Computed values

tetragonal Na₄Ag₂Se [I4̄2d]
functional: r²SCAN+rVV10
computed direct gap Eg^dir: 0.75 eV

ZrSeS [F-43m]
functional: HSE06
computed direct gap Eg^dir: 0.82 eV

Ru3SeS5 [P212121]
functional: HSE06
computed direct gap Eg^dir: 1.64 eV
computed electronic band gap Eg with SOC included: 1.55 eV

Sn2TeBr2 [R-3m]
functional: HSE06
computed direct gap Eg^dir: 1.59 eV
computed electronic band gap Eg with SOC included: 1.45 eV

tetragonal Na₃SbS₄
functional: HSE06
computed direct gap Eg^dir: 3.10 eV
computed electronic band gap Eg with SOC included: 3.09 eV

tetragonal GeSi₂N₄ [I4̄2d]
functional: HSE06
computed direct gap Eg^dir: 5.02 eV

hexagonal Sn₆SiO₈ [P6₃mc]
functional: HSE06
computed direct gap Eg^dir: 2.58 eV
crystallographic density Dx: 5.21 g/cm³
signed distance to the hull of all other phases (positive above): 49 meV per atom

orthorhombic InAs [Pbam]
functional: HSE06
computed direct gap Eg^dir: 0.43 eV
computed electronic band gap Eg with SOC included: 0.32 eV
lab value: InAs (F-43m): band gap 0.36 eV; InAs (cubic, F-43m): band gap 0.35 eV (293 K)

Co2Sn3Te3 [R-3]
functional: r²SCAN+rVV10
computed direct gap Eg^dir: 0.78 eV

tetragonal MgZrN₂ [I4₁/amd]
functional: HSE06
computed direct gap Eg^dir: 1.59 eV
computed electronic band gap Eg with SOC included: 1.57 eV

orthorhombic Cs₂ZnBe₂Te₄ [Ibam]
functional: HSE06
computed direct gap Eg^dir: 2.80 eV

monoclinic RbLaSi₂Te₂O₁₂ [C2]
functional: HSE06
computed direct gap Eg^dir: 4.50 eV

BeSi4O9 [C2]
functional: HSE06
computed direct gap Eg^dir: 7.76 eV

orthorhombic Mg₃Co₂Sc₂O₈ [Fmmm]
functional: HSE06
computed direct gap Eg^dir: 4.08 eV
crystallographic density Dx: 4.41 g/cm³

monoclinic As₂OS₂ [P2₁/c]
functional: HSE06+D3
computed direct gap Eg^dir: 3.34 eV
computed electronic band gap Eg with SOC included: 3.25 eV
crystallographic density Dx: 3.29 g/cm³
signed distance to the hull of all other phases (positive above): 123 meV per atom

tetragonal Cs₂BaZn₄Ga₄Sb₈O₃₂ [P4̄]
functional: PBEsol
computed direct gap Eg^dir: 1.61 eV

monoclinic AlAsS₃ [C2/m]
functional: HSE06
computed direct gap Eg^dir: 2.01 eV
computed electronic band gap Eg with SOC included: 1.98 eV

monoclinic CdSn₂O₂(PO₄)₂ [P2₁/c]
functional: HSE06
computed direct gap Eg^dir: 4.41 eV
computed electronic band gap Eg with SOC included: 4.40 eV

rhombohedral Cs₃BO₃ [R3̄c]
functional: HSE06
computed direct gap Eg^dir: 2.83 eV
computed electronic band gap Eg with SOC included: 2.81 eV

rhombohedral Fr₃K₂CuSb₂ [R3̄m]
functional: HSE06
computed direct gap Eg^dir: 1.79 eV
computed electronic band gap Eg with SOC included: 1.25 eV

rhombohedral Ga₃AlO₆ [R3̄]
functional: HSE06
computed direct gap Eg^dir: 5.42 eV
lab value: Al0.5Ga1.5O3 (alloy, monoclinic beta, C2/m): band gap 5.15 eV (film, XPS energy loss onset)

monoclinic Zn₃Al₄O₉ [C2/c]
functional: HSE06
computed direct gap Eg^dir: 5.28 eV
crystallographic density Dx: 5.03 g/cm³
signed distance to the hull of all other phases (positive above): 219 meV per atom

monoclinic Li₄Ti₅O₁₂ [C2/c]
functional: HSE06
computed direct gap Eg^dir: 4.51 eV
crystallographic density Dx: 3.52 g/cm³
signed distance to the hull of all other phases (positive above): 0 meV per atom
lab value: Li4Ti5O12 (alloy, Fd-3m): band gap 3.14 eV (film, 295 K, spectroscopic ellipsometry); Li4Ti5O12 (spinel, Fd-3m): density 3.5 g/cm³

rhombohedral Sr₃LuGaO₆ [R3̄c]
functional: HSEsol
computed direct gap Eg^dir: 5.21 eV
computed electronic band gap Eg with SOC included: 5.18 eV
crystallographic density Dx: 6.72 g/cm³
signed distance to the hull of all other phases (positive above): 8 meV per atom

alpha-Zn2V2O7 [C2/c]
functional: HSE06
computed direct gap Eg^dir: 4.10 eV

Ra3SiO5 [I4/mcm]
functional: HSE06
computed direct gap Eg^dir: 4.59 eV

tetragonal Lu₃Mg₂GaGe₂O₁₂ [I4₁/a]
functional: HSE06
computed direct gap Eg^dir: 5.00 eV

triclinic LaMgBePN₄ [P1]
functional: HSE06
computed direct gap Eg^dir: 3.79 eV
crystallographic density Dx: 4.71 g/cm³

orthorhombic PbBiO₂(NO₃) [C222₁]
functional: HSE06
computed direct gap Eg^dir: 3.88 eV
computed electronic band gap Eg with SOC included: 3.69 eV
crystallographic density Dx: 7.01 g/cm³
signed distance to the hull of all other phases (positive above): -31 meV per atom

monoclinic GdCu₈Cd₃InGe₃Te₄Se₁₂ [Pm]
functional: HSE06
computed direct gap Eg^dir: 0.97 eV

monoclinic Rb₃HoO₃ [C2/m]
functional: HSE06
remark: 4f levels left out
computed direct gap Eg^dir: 3.45 eV

orthorhombic CaAgSF [Pcca]
functional: HSE06
computed direct gap Eg^dir: 3.26 eV
computed electronic band gap Eg with SOC included: 3.26 eV